{"formula": "trigonal H6 Ir1 Li1 Tl2", "sg": "P-3m1, no. 164", "xc": "DFT (r2SCAN)", "formation energy [eV/atom]": -0.17}
{"formula": "monoclinic F1 Li7 N2", "sg": "C2, no. 5", "xc": "hybrid DFT (HSE06)", "calculated band gap [eV]": 2.02}
{"formula": "monoclinic Cl6 Cu2 Pt1", "sg": "C2/m, no. 12", "xc": "r²SCAN+rVV10", "bulk modulus [GPa]": 21}
{"formula": "TlBa2GdTe4", "sg": "Fmm2", "xc": "r²SCAN+rVV10", "volume [Å³/atom]": 39.2}
{"formula": "triclinic B6 Ba3 O16 Si2", "sg": "P-1, no. 2", "xc": "DFT (r2SCAN)", "electronic permittivity by r2SCAN": 2.90}
{"formula": "tetragonal C2 Y1", "sg": "P4₂/mnm, no. 136", "xc": "DFT (PBE)", "calculated band gap [eV]": 0.00, "measured": "C2 Y1 (I4/mmm): band gap 0 eV (a metal, no gap)"}
{"formula": "cubic TaC", "xc": "DFT (r2SCAN)", "magnetic moment [μB/atom]": 0.00}
{"formula": "hexagonal Au2 Be1 Zn2", "sg": "P-6m2, no. 187", "xc": "DFT (PBE)", "volume [Å³/atom]": 15.7}
{"formula": "hexagonal Ba1 Mo3 Te3", "sg": "P6₃/m, no. 176", "xc": "r²SCAN+rVV10", "shear modulus [GPa]": 33, "Young's modulus [GPa]": 83}
{"formula": "TbCo2B2", "sg": "I4/mmm", "xc": "DFT (PBE)", "bulk modulus [GPa]": 146}
{"formula": "orthorhombic Pd4 Si4 Y3", "sg": "Immm, no. 71", "case": "compare: mixture", "xc": "RPBE", "band gap in RPBE [eV]": 0.00}
{"formula": "hexagonal As2 Fe6 Ge1", "sg": "P-62m, no. 189", "xc": "DFT (PBE)", "density [g/cm³]": 8.19, "cohesive energy [eV/atom]": 4.39, "states at Fermi level [per eV per atom]": 0.84}
{"formula": "orthorhombic Hf1 Lu1 O6 Ta1", "sg": "Pna2₁, no. 33", "xc": "DFT (r2SCAN)", "density [g/cm³]": 9.54, "energy above competing phases [meV/atom]": 29, "cohesive energy [eV/atom]": 7.55}
{"formula": "tetragonal Mg1 Nb6 Zr3", "sg": "P4/mmm, no. 123", "xc": "DFT (r2SCAN)", "formation energy [eV/atom]": 0.06}
{"formula": "Fe3GaTe2", "sg": "P63/mmc", "xc": "r²SCAN+rVV10", "volume [Å³/atom]": 19.8}
{"formula": "CsAuHg", "sg": "I-42m", "xc": "DFT (r2SCAN)", "density [g/cm³]": 8.37, "energy above competing phases [meV/atom]": 92, "cohesive energy [eV/atom]": 1.76, "states at Fermi level [per eV per atom]": 0.30}